DFT results

LC-ωPBE run on CsSbN2 [Fd-3m], at 1 GPa finished: calculated band gap = 7.26 eV
DFT (LDA) run on TlInMnSnI6 [R3] finished: magnetic moment = 0.50 μB per atom
PET-MAD-S 1.6 (machine-learned potential) run on In5N4P [R3m] finished: bulk modulus = 115 GPa
optB88-vdW run on CdBi2S4 [C2/m] finished: electron effective mass = 0.28 electron masses
DFT-r2SCAN run on Ga2Al2BAs5 [R3m], -3.6% uniaxial strain along [0001], other dimensions held finished: energy relative to the unstrained cell = 15.95 meV/atom, uniaxial stress, positive in tension = -6.891 GPa
DFT-r2SCAN run on BaCaPb [Pnma], P = 4 GPa finished: volume = 34.7 Å³ per atom
DFT-HSE06 run on V9O17 [P-1], -0.75% biaxial strain in the (001) plane (remark: doubtful: the cells may differ in a second way, such as a distortion that only some of them made, so their differences needn't come from the stated change) finished: calculated band gap = 0.49 eV
CAM-B3LYP run on C5FeSe5 [C2/c] finished: calculated band gap = 4.94 eV
DFT-HSE06 run on V4AlSn [I422] finished: density of states within about 0.2 eV of the Fermi level = 0.402 states/eV per atom, shear modulus (Hill average) = 48.59 GPa, Young's modulus (Hill average) = 129.9 GPa, elastic constant C11 = 167.9 GPa, elastic constant C12 = 123.0 GPa, elastic constant C13 = 83.30 GPa
PBEsol+DMFT run on Mo2In2C [P6_3/mmc], under biaxial strain of -1% in the (0001) plane finished: largest lasting moment of a d shell in the paramagnet = 0.103 μB, largest instantaneous moment of a d shell = 1.750 μB, mass enhancement of the quasiparticles = 1.103
DFT-r2SCAN run on chromium mononitride [I4/mmm] finished: density of states within about 0.4 eV of the Fermi level = 0.141 states/eV per atom, largest spin moment on one atom = 2.656 μB; vs experimental value: CrN (orthorhombic antiferromagnetic, Pnma): ordered moment 2.36 μB (for Cr, neutron diffraction)
HISS run on Nb3Co8Zn [P3m1] (remark: doubtful: it relaxed to a cell whose proportions differ from the given one's by over 8%) finished: density of states within about 0.4 eV of the Fermi level = 0.361 states/eV per atom, spin polarisation near the Fermi level = 3.96 %, largest spin moment on one atom = 2.138 μB
GLLB-SC run on SbAs3Se6 [P2_1/m] finished: hole mass (harmonic mean over directions) = 0.544 m_e
r²SCAN+D3(BJ) run on osmium(IV) chloride [Cmmm] finished: largest spin moment on one atom = 1.422 μB
DFT-r2SCAN run on barium iron tantalate [P4/mmm], under biaxial strain of -1.6% in the (001) plane (remark: not the ground state) finished: lattice constant a = 3.960 Å, lattice constant c = 8.462 Å, density = 7.601 g/cm³, mean distance to the nearest neighbour = 2.135 Å, shortest distance from Fe to its first shell of neighbours = 1.980 Å, longest distance from Fe to its first shell of neighbours = 2.254 Å
PET-OMat-S (machine-learned potential) run on Li3In [I4/mmm] finished: elastic constant C44 = 23.86 GPa, Poisson's ratio (Hill average) = 0.255, longitudinal speed of sound in a polycrystal = 3.751 km/s, transverse speed of sound in a polycrystal = 2.150 km/s, elastic Debye temperature = 270.1 K
MACE-MPA-0 (machine-learned potential) run on AgTi7 [Fm-3m] finished: formation energy = 0.07 eV per atom
DFT-PBEsol run on Fe7Rh3PdNi3 [P4mm], cell parameters taken from Fe7Co3PdNi3 finished: density of states within about 0.4 eV of the Fermi level = 1.118 states/eV per atom, spin polarisation near the Fermi level = -13.82 %, largest spin moment on one atom = 2.693 μB
BEEF-vdW run on Ti3Ni3PtSb4 [Cm], cell parameters taken from Ti3Ni3PtBi4 finished: calculated band gap = 0.45 eV
PET-OMat-S (machine-learned potential) run on ordered TiNiGe0.25Si0.75 [Pm] finished: bulk modulus = 164 GPa
DFT-PBEsol run on Sc2FeZn4Ge2 [I4/mmm] finished: lowest optical phonon at the zone centre (negative if imaginary) = 73.72 cm⁻¹
DFT-r2SCAN run on Sc4CoCu3 [P4/mmm] finished: density of states within about 0.2 eV of the Fermi level = 0.644 states/eV per atom, spin polarisation near the Fermi level = 7.81 %, shear modulus (Hill average) = 47.82 GPa, Young's modulus (Hill average) = 123.1 GPa, elastic constant C11 = 156.4 GPa, elastic constant C12 = 63.72 GPa
EAM (force field) run on Pd3CoPtNi5 [Pm] finished: shear modulus (Hill average) = 52.84 GPa, Young's modulus (Hill average) = 143.4 GPa, Poisson's ratio (Hill average) = 0.357, longitudinal speed of sound in a polycrystal = 4.546 km/s, transverse speed of sound in a polycrystal = 2.146 km/s, elastic Debye temperature = 309.4 K
DFT-r2SCAN run on ZrSnS2Se2 [Cm], (010) plane strained biaxially by +3%, remaining dimensions unchanged finished: mean distance to the nearest neighbour = 2.610 Å, shortest distance from Sn to its first shell of neighbours = 2.612 Å, longest distance from Sn to its first shell of neighbours = 2.774 Å
DFT-r2SCAN run on Mg2In3 [R-3m], -4.5% biaxial strain in the (11-20) plane finished: volume = 23.1 Å³ per atom
r²SCANh run on Ca2HFBr2 [P-4m2] finished: calculated smallest direct gap = 5.521 eV
rev-vdW-DF2 run on YPo [P6_3/mmc] (remark: doubtful) finished: mean Fermi velocity = 3.760 10⁵ m/s
DFT (LDA) run on CuBiTe2 [I-42d] finished: formation energy = 0.14 eV per atom; vs experimental value: CuBiTe2 (phase not stated): formation enthalpy -61.3 kJ/mol (298 K, EMF)
MACE-MPA-0 (machine-learned potential) run on ditungsten nitride [P-31m] finished: elastic constant C44 = 125.2 GPa, Poisson's ratio (Hill average) = 0.358, longitudinal speed of sound in a polycrystal = 4.861 km/s, transverse speed of sound in a polycrystal = 2.283 km/s, elastic Debye temperature = 329.3 K
SCAN+rVV10 run on LaFeO3 [R-3c], spins up-up-down-down finished: largest spin moment on one atom = 3.992 μB; vs experimental value: LaFeO3 (orthorhombic perovskite, Pnma): ordered moment 4.6 μB (for Fe)
DFT-r2SCAN run on MgMoN2 [P6_3/mmc] finished: volume = 9.6 Å³ per atom; vs experimental value: volume 9.68 Å³/atom (298 K, diffraction)
HSE06+D3 run on C4F6 [R-3m], at 4.5 GPa finished: calculated band gap = 7.43 eV